First-principles data

rev-vdW-DF2 run on Ge2Al2Te5 (space group P-3m1, #164), at 4 GPa finished: relative volume change = -7.798 %
PET-OMAD-S (machine-learned potential) run on PbSi3CGe3 (space group Pmm2, #25), (100) plane strained biaxially by +1% finished: energy relative to the unstrained structure = 1.303 meV atom⁻¹, average in-plane normal stress (+ tensile, − compressive) = 1.051 GPa
DFT-PBE run on La3Hg (space group P63/mmc, #194) finished: theoretical bandgap energy = 0.0 eV
PET-MAD-S 1.6+D3(BJ) (machine-learned potential) run on Ga4AlSb5 (space group I-4, #82) (remark: without LO-TO splitting) finished: highest phonon wavenumber at q = 0 (without LO–TO splitting) = 312 1/cm
DFT-PBE run on NiAl2 (space group P21/m), +2.25% shear strain between [100] and [010] finished: density of electronic states g(E) within roughly 0.2 eV on either side of the Fermi level = 0.455 states/eV per atom, energy relative to the unstrained structure = 0.382 meV atom⁻¹, σ_shear = 0.457 GPa
DFT-r2SCAN run on MoAg (space group Pmma, #51) finished: unit-cell edge length a = 4.604 angstrom, b-axis length = 2.683 angstrom, lattice parameter c = 5.270 angstrom, density = 10.40 g/cm^3, average nearest-neighbor distance ⟨d_NN⟩ = 2.669 angstrom
DFT (LDA) run on YCdInO4 (space group R3m) finished: average volume per atom = 15 Å³ per atom
GW (G0W0 from PBE) run on AlN (space group F-43m) finished: theoretical bandgap energy = 4.5 eV [lab value: band gap = 5.34 eV (zincblende)]
PET-MAD-S 1.6 (machine-learned potential) run on HfZr2TiN4 (space group Pmm2, #25), uniaxially strained by -0.75% along [100] finished: average volume per atom = 11 Å³ per atom
DFT (LDA) run on HfCoNiSi2 (space group I-4m2, #119) (remark: doubtful: it includes the strain energy of another functional's geometry) finished: formation energy per atom = -0.8 eV/atom
MACE-MPA-0 (machine-learned potential) run on K4AlTaCl12 (space group R-3m) (remark: doubtful: it relaxed to a cell whose proportions differ from the given one's by over 8%) finished: lowest q = 0 optical phonon frequency ν_opt (minus sign if imaginary) = -43.31 1/cm
AM05 run on TaNbN2 (space group Imm2, #44), uniaxially strained by +3% along [001] finished: energy relative to the unstrained structure = 15.76 meV atom⁻¹, uniaxial stress σ (positive in tension) = 15.88 GPa
PET-OMAD-S (machine-learned potential) run on columbium carbide (space group P63/mmc, #194), fixed NbN cell finished: single-crystal elastic constant C44 = 171.7 GPa, polycrystalline Poisson's ratio ν (Hill average) = 0.281, longitudinal acoustic velocity (polycrystalline average) = 8.822 km/s, transverse acoustic velocity v_T in polycrystalline form = 4.868 km/s, Debye temperature (elastic) = 733.4 K [lab value: unstrained NbC (Fm-3m): Poisson's ratio = 0.22 (experiment of Brown et al. 1966); unstrained NbC (NaCl type, Fm-3m): Debye temperature = 761 K (calorimetric)]
DFT-PBE run on LiPb2O6I (space group Fm-3m, #225) finished: formation energy per atom = -1.0 eV/atom
DFT (LDA) run on monoclinic InSe (space group C2/m) finished: average volume per atom = 25 Å³ per atom
PBE0 run on α-cristobalite silicon(IV) oxide finished: theoretical smallest direct gap = 8.063 eV [lab value: SiO2 (P42/mnm): optical gap = 8.75 eV (single crystal, 290 K, optical absorption threshold)]
DFT-PBE run on SnSi3Ge4 (space group P-4m2, #115) finished: average volume per atom = 24 Å³ per atom
PBE0 run on InAlO3 (space group P63/mmc, #194), fixed InGaO3 cell finished: theoretical smallest direct gap = 4.257 eV
DFT-PBE run on Nb2S5 (space group I4/mmm, #139), at 4 GPa finished: density of electronic states g(E) within roughly 0.2 eV on either side of the Fermi level = 0.404 states/eV per atom
DFT-PBE run on ZrNb7N8 (space group C2/m, #12), (010) plane strained biaxially by +1% finished: maximum first-shell bond length around nitrogen = 2.383 angstrom, (010) out-of-plane strain = -0.781 %
DFT-PBE run on half-Heusler ZrCoBi, biaxially strained by +4.5% in the (110) plane, cell otherwise fixed finished: hole effective mass (harmonic mean over directions) = 0.363 m₀, energy relative to the unstrained structure = 61.20 meV atom⁻¹, average in-plane normal stress (+ tensile, − compressive) = 9.834 GPa
DFT-PBEsol run on SnGeSi2O8 (space group C2, #5) finished: hole effective mass (harmonic mean over directions) = 3.395 m₀, shear modulus (VRH average) = 21.52 GPa, polycrystalline Young's modulus (Hill) = 42.37 GPa, polycrystalline Poisson's ratio ν (Hill average) = -0.016, longitudinal acoustic velocity (polycrystalline average) = 3.539 km/s
DFT-HSE06 run on yttrium monoaluminate (space group R-3c, #167) finished: theoretical bandgap energy = 6.8 eV
DFT-r2SCAN run on CuV4O11 (space group Cm) finished: largest on-site spin moment = 0.670 μB